Calculated properties

orthorhombic Ni2InSb (Pmm2), under an applied pressure of 4 GPa / r2SCAN meta-GGA / volume: 16.1 Å³/atom
α-Al2O3 (R-3c), at 7.5 GPa / GGA-PBEsol / volume: 8.3 Å³/atom [measured: Al2O3 (R-3c) at ambient pressure: volume 8.53 Å³/atom (diffraction)]
tetragonal SrMgVO4 (I4mm), under an applied pressure of 10 GPa / MACE-MPA-0 (machine-learned potential) / volume: 11.8 Å³/atom
rhombohedral PtTe (R-3m), biaxially strained by -2% in the (0001) plane / PBE+D3(BJ) / volume: 22.0 Å³/atom [measured: unstrained PtTe (R-3m): volume 22.65 Å³/atom (diffraction)]
MnPtNi6 (Pmm2) / PET-OMat-S (machine-learned potential) / volume: 11.7 Å³/atom
BN (Fmm2), +2.4% uniaxial strain along [100] / r²SCAN+rVV10 / volume: 9.0 Å³/atom [measured: unstrained BN (F-43m): volume 5.91 Å³/atom (diffraction)]
cubic BaFeO3 (Pm-3m), spin polarisation off / r2SCAN meta-GGA / volume: 11.7 Å³/atom [measured: BaFeO3 (R3m): volume 13.08 Å³/atom (293 K, diffraction)]
rhombohedral ordered Sc0.6In0.4N (R-3m), biaxially strained by +2.4% in the (0001) plane / PET-OMAD-S (machine-learned potential) / volume: 12.1 Å³/atom
RuCoNiSi6 (P3m1), at 4.5 GPa / r2SCAN meta-GGA / volume: 13.1 Å³/atom
monoclinic ordered Hf0.25Ti0.75O2 (C2/m) / GGA-PBE / volume: 11.2 Å³/atom
monoclinic ordered W0.5Mo0.5S2 (Cm), biaxially strained by -2.4% in the (100) plane / r²SCAN+D3(BJ) / volume: 17.3 Å³/atom
orthorhombic Co2PtPdNi4 (Pmmm) / GGA-PBE / volume: 12.2 Å³/atom